compound; symmetry; case; method; remark; theoretical band gap [eV]; experiment
chalcopyrite zinc silicon phosphide; I-42d, No. 122; +1% equibiaxial strain in (100); DD-r2SCANH; -; 2.06; unstrained ZnSiP2 (chalcopyrite, I-42d): band gap = 2.07 eV (pseudodirect)
HfSSe; P3m1; at 8 GPa; evGW0@r2SCAN; -; 0.72; -
ordered Ba0.8Ca0.2Te; I4/mmm, No. 139; ε_biax = +2.4% in the (110) plane, all other strains zero; HSE06 hybrid DFT; -; 2.32; -
SrGaH5; P2_1, No. 4; -; DFT-LDA; -; 2.42; -
YFI2; P6_3/mmc, No. 194; -1.5% equibiaxial strain in (11-20); HSE06+D3; -; 3.51; -
LiCuGa2Se4; I-42m, No. 121; cell parameters taken from LiCuAl2Se4; HSE06 hybrid DFT; -; 1.65; -
Mg2Zr3O8; C2/m, No. 12; -; PBE0; -; 6.29; -
3R-molybdenum(IV) sulfide; R3m, No. 160; -; rev-vdW-DF2; -; 0.85; -
Rb2AuBi; Cmcm, No. 63; -; HSE06 hybrid DFT; -; 1.28; -
ScMnCuPt; F-43m, No. 216; -; WC; -; 0.00; -
LuNbSi; P4/nmm, No. 129; cell parameters taken from YNbSi; HSE06 hybrid DFT; -; 0.00; -
K3RbSn2As4; Cm, No. 8; -; RS-DDH; -; 1.77; -
Ba2SrCaC4O12; Pm; -; r2SCAN+rVV10; -; 5.31; -
Cs4Ca2Te3S; Cm, No. 8; under +4.5% shear between [001] and [010]; TASK; -; 4.46; -
CsGaSbH; P3m1, No. 156; -; r2SCAN meta-GGA; -; 0.92; -
LaZrCo2; P4/mmm, No. 123; -; PBEsol+DMFT; -; 0.00; -
TaRh; Pmma, No. 51; cell parameters taken from MoRh; r2SCAN meta-GGA; -; 0.00; unstrained TaRh (phase not stated): band gap = 0 eV (a metal, no gap)
CaWSe4; I4_1/a, No. 88; -; WC; -; 0.31; -
Nb2TiSnS8; P-1, No. 2; -; vdW-DF-cx; -; 0.00; -
GaB4As2P2Sb; P1, No. 1; -; DSH; -; 1.52; -
HfTi2Au2NiAl3; Amm2, No. 38; -; HSE06 hybrid DFT; -; 0.00; -
ordered BaTe0.75Se0.25; Pm-3m, No. 221; cell parameters taken from Ba4PoTe3; HSE12; -; 2.76; -
WMo2; P-1, No. 2; -1.5% equibiaxial strain in (010); optB88-vdW; -; 0.00; -
Fr2CsCuF6; Fm-3m, No. 225; -; r2SCAN meta-GGA; -; 2.04; -
Sc3Pd2Ga; P4/mmm, No. 123; -; PBEsol+DMFT; -; 0.00; -
spinel cadmium indate; -; -; LAK; -; 1.79; -
1T-hafnium diselenide; -; ε_biax = +1.5% in the (0001) plane, all other strains zero; DFT-LDA; doubtful: the gap is so narrow that the bands may be crossed or inverted; 0.12; unstrained HfSe2 (P-3m1): band gap = 1.0 eV (295 K, scanning tunnelling spectroscopy)
V4GaSiC2; P-6m2, No. 187; -; HSE06 hybrid DFT; -; 0.00; -
orthorhombic CsPbBr3; Pnma; -1.2% uniaxial strain along [100]; DFT-LDA; -; 2.64; -
CdHg2S3; Cmc2_1, No. 36; -; evGW0@r2SCAN; -; 0.75; -
CdZn4S3Se2; R3m, No. 160; cell parameters taken from MgZn4S3Se2; PBEsol+D3(BJ); -; 1.32; -
Hg2Tl4ClF3; C222; -; GW (G₀W₀@r2SCAN); -; 2.93; -